Computed values

With rev-vdW-DF2, we obtain for BN in P-6m2 (+1% biaxial strain in the (0001) plane) (remark: without LO-TO splitting) a highest zone-center phonon frequency of 1295 cm⁻¹. Experimentally, unstrained BN (hexagonal, AA' stacking, P63/mmc) has a highest zone-centre phonon of 1367 cm⁻¹ (infrared spectroscopy).